Computed values

tetragonal ordered Sn0.625Si0.375 in No. 115, shear strain of +2.25% between the [110] and [001] directions by MACE-MPA-0 (machine-learned potential) → ΔE vs. the undeformed cell 0.878 meV atom⁻¹, σ_shear 0.437 GPa
monoclinic Ca4Mg2As2BiSb in No. 8 by PBEsol+D3 (remark: doubtful: it includes the strain energy of another functional's geometry) → enthalpy of formation -1.00 eV per atom
Sc2Nb6AsP3 in Amm2 by PET-OMAD-S (machine-learned potential) → Hill-averaged shear modulus GH 45.77 GPa, E_Hill 125.4 GPa, Hill-averaged Poisson ratio 0.370, polycrystalline longitudinal sound velocity 5.679 km/s, speed of sound (shear waves, polycrystal) 2.582 km/s, Debye characteristic temperature from elastic data 340.9 K
ScB4As5 in I-4 by DFT (PBEsol) → reciprocal of the direction-averaged inverse hole effective mass 0.464 m₀
FeNi2B in Pnma, +0.5% biaxial strain in the (001) plane by TM → net magnetization 0.72 μB/atom
Zr4Ir2Co in R-3m, at 8 GPa by CHGNet 0.3.0 (machine-learned potential) → volume 18.6 Å³/atom
rhombohedral SrSc2HfO6 in No. 148 by evGW0@PBEsol → calculated smallest valence-to-conduction band gap at the same k-point 6.979 eV
orthorhombic PtPd2Al in No. 69, under uniaxial strain of +1% in the [100] direction by DFT (r2SCAN) → electronic density of states near the Fermi level (within about 0.2 eV) 0.533 states/eV per atom, ΔE vs. the undeformed cell 0.218 meV atom⁻¹, uniaxial stress (tension positive) 0.446 GPa
CaPbSn2O6 in Pmm2 by DFT (PBEsol) → energy per atom referenced to the P4/mmm structure -25.29 meV atom⁻¹
MgVBr6 in R-3, -1.5% biaxial strain in the (0001) plane by DFT (r2SCAN) → out-of-plane strain ε⊥ for the (0001) orientation 0.938 %
trigonal GaAl5P5As in No. 156 by GFN1-xTB (tight binding) (remark: without LO-TO splitting) → highest phonon wavenumber at q = 0 (without LO–TO splitting) 432 cm-1
C6HF5O in Cc, -2% uniaxial strain along [100] by DFT (LDA) → volume 10.1 Å³/atom [measured: unstrained C6HF5O (Cc): volume = 12.02 Å³/atom (292 K, diffraction)]